{"compound": "M-YTaO4", "space_group": "C2/c", "system": "+2% uniaxial strain along [100]", "method": "HSE06 hybrid DFT", "minimum optical phonon frequency ω_min at the Γ point (imaginary modes negative) [cm^-1]": 106.0}
{"compound": "Ca2Pd3Au", "space_group": "R-3m, rhombohedral", "method": "r2SCAN+SOC", "formation energy from the elements [eV per atom]": -0.76}
{"compound": "Ti3CoPt2Ge3", "space_group": "R32, rhombohedral", "method": "DFT (PBEsol)", "formation energy from the elements [eV per atom]": -0.75}
{"compound": "Ni9GaGe2", "space_group": "P-3m1, trigonal", "method": "HSE06 hybrid DFT", "remark": "doubtful", "cell volume per atom [Å3/atom]": 11.3}
{"compound": "CrCu5", "space_group": "Cmmm, orthorhombic", "method": "AM05", "remark": "not the ground state; doubtful: it includes the strain energy of another functional's geometry", "formation energy from the elements [eV per atom]": 0.19}
{"compound": "B8 magnesium telluride", "system": "+1.5% equibiaxial strain in (11-20)", "method": "r2SCAN meta-GGA", "strain energy E_s [meV/atom]": 3.442, "average in-plane stress (tensile positive) [GPa]": 1.375}
{"compound": "CaS2", "space_group": "I4/mcm", "method": "DFT (PBEsol)", "θ_D from elastic constants [K]": 444.9}
{"compound": "Rb5CuSbAs", "space_group": "R3m, rhombohedral", "method": "r2SCAN+D3(BJ)+SOC", "cell volume per atom [Å3/atom]": 36.2}
{"compound": "lithium oxide", "space_group": "Pnma, orthorhombic", "method": "HSE06 hybrid DFT", "calculated band gap E_g [eV]": 7.52, "experimental value": "Li2O (Fm-3m): band gap 8.0 eV (single crystal)"}
{"compound": "Rb2HgO2", "space_group": "I4/mmm, tetragonal", "system": "-3% equibiaxial strain in (110)", "method": "DFT (PBEsol)", "cell parameter a [Å]": 4.099, "unit-cell edge length c [Å]": 13.77, "calculated density [g cm⁻³]": 5.798, "average nearest-neighbor distance ⟨d_NN⟩ [Å]": 2.239, "shortest Rb nearest-neighbour distance [Å]": 2.646, "distance from Rb to its farthest first-shell neighbor [Å]": 2.986, "experimental value": "unstrained Rb2HgO2 (I4/mmm): a = 4.13, c = 14.19 Å (diffraction)"}
{"compound": "CoNi2Cu", "space_group": "P4/mmm, tetragonal", "system": "keeping the CoPt2Cu lattice", "method": "r2SCAN meta-GGA", "remark": "without LO-TO splitting", "top zone-centre optical mode [cm^-1]": 191}
{"compound": "LuSeO3F", "space_group": "P2_1/m, monoclinic", "system": "keeping the InSeO3F lattice", "method": "HSE06 hybrid DFT", "average nearest-neighbor distance ⟨d_NN⟩ [Å]": 1.824, "average Lu-site bond length (7 nearest neighbors) [Å]": 2.215}
{"compound": "SrYAl4", "space_group": "F-43m", "system": "+1% biaxial strain in the (110) plane", "method": "DFT (PBEsol)", "electronic DOS in a window of about ±0.2 eV centered on the Fermi energy [states/eV per atom]": 0.577, "strain energy E_s [meV/atom]": 1.892, "average in-plane stress (tensile positive) [GPa]": 1.394}
{"compound": "Nb3W3AlSn", "space_group": "R3, rhombohedral", "method": "PET-OMAD-S (machine-learned potential)", "remark": "without LO-TO splitting", "top zone-centre optical mode [cm^-1]": 297}
{"compound": "NaBeAs", "space_group": "P4/nmm, tetragonal", "method": "PET-OMat-S+D3(BJ) (machine-learned potential)", "K_0 [GPa]": 51}
{"compound": "InGaPSb", "space_group": "R3m, rhombohedral", "system": "uniaxially strained by +2.4% along [0001]", "method": "optB88-vdW", "electronic DOS in a window of about ±0.2 eV centered on the Fermi energy [states/eV per atom]": 0.108, "axial stress under uniaxial loading (tensile positive) [GPa]": 1.906}
{"compound": "ordered PtSe1.2Te0.8", "space_group": "P3m1, trigonal", "system": "P = 1 GPa", "method": "HSE06+D3(BJ)", "cell volume per atom [Å3/atom]": 20.3}
{"compound": "Y2Sc2GaN5", "space_group": "Immm, orthorhombic", "method": "r2SCAN meta-GGA", "hole effective mass (harmonic mean over directions) [m₀]": 0.416}
{"compound": "Ag2GeS2Te", "space_group": "Cmc2_1, orthorhombic", "system": "under +3% shear between [010] and [001]", "method": "PET-MAD-S 1.6 (machine-learned potential)", "minimum optical phonon frequency ω_min at the Γ point (imaginary modes negative) [cm^-1]": 23.02}
{"compound": "KTaO3", "space_group": "Pm-3m", "system": "+3.6% shear strain between [001] and [110]", "method": "HSE06 hybrid DFT", "minimum optical phonon frequency ω_min at the Γ point (imaginary modes negative) [cm^-1]": -62.93}
{"compound": "Cs3Rb2LiSb2", "space_group": "R-3m, rhombohedral", "method": "r2SCAN meta-GGA", "hole effective mass (harmonic mean over directions) [m₀]": 1.455}
{"compound": "MgCo2In", "space_group": "Fm-3m, cubic", "method": "DFT (PBEsol)", "electronic DOS in a window of about ±0.2 eV centered on the Fermi energy [states/eV per atom]": 0.945, "Fermi velocity averaged over the Fermi surface [10⁵ m/s]": 2.668, "Voigt–Reuss–Hill shear modulus [GPa]": 77.17, "Young's modulus (Voigt–Reuss–Hill average) [GPa]": 194.5, "stiffness matrix element C11 [GPa]": 198.9, "stiffness matrix element C12 [GPa]": 103.5}
{"compound": "GaAl6P4As3", "space_group": "R3m, rhombohedral", "system": "(11-20) in-plane biaxial strain of +2%, no out-of-plane cell relaxation", "method": "GFN1-xTB (tight binding)", "strain energy E_s [meV/atom]": 8.251, "average in-plane stress (tensile positive) [GPa]": 2.901}
{"compound": "cadmium metaphosphate", "space_group": "P-31m, trigonal", "method": "r2SCAN meta-GGA", "static ε_r": 9.5}
{"compound": "Sc2AlN3", "space_group": "P-3m1, trigonal", "method": "HSE06 hybrid DFT", "calculated lowest direct band-gap energy E_dir [eV]": 3.026}
{"compound": "MgZnSSe", "space_group": "Pmm2, orthorhombic", "method": "mBEEF", "calculated lowest direct band-gap energy E_dir [eV]": 2.921}
{"compound": "Bi4Sb2S3", "space_group": "P-3m1, trigonal", "method": "DSH+SOC", "remark": "doubtful: the gap is so narrow that the bands may be crossed or inverted", "calculated band gap E_g [eV]": 0.13}
{"compound": "BaSrAg2Se3", "space_group": "Cm", "method": "r2SCAN meta-GGA", "m_e* [m₀]": 0.20}
{"compound": "Y3TaO7", "space_group": "C2221", "method": "r2SCAN meta-GGA", "remark": "without LO-TO splitting", "top zone-centre optical mode [cm^-1]": 893}
{"compound": "Au3In", "space_group": "I4/mmm, tetragonal", "method": "HSE06 hybrid DFT", "electronic DOS in a window of about ±0.2 eV centered on the Fermi energy [states/eV per atom]": 0.277}
{"compound": "Ruddlesden-Popper barium orthostannate", "system": "uniaxially strained by -0.5% along [001]", "method": "HSE06 hybrid DFT", "calculated lowest direct band-gap energy E_dir [eV]": 4.824, "strain energy E_s [meV/atom]": 0.226, "axial stress under uniaxial loading (tensile positive) [GPa]": -0.764}
{"compound": "LuAuOSe", "space_group": "Cmme, orthorhombic", "method": "r2SCAN meta-GGA", "cell volume per atom [Å3/atom]": 18.2}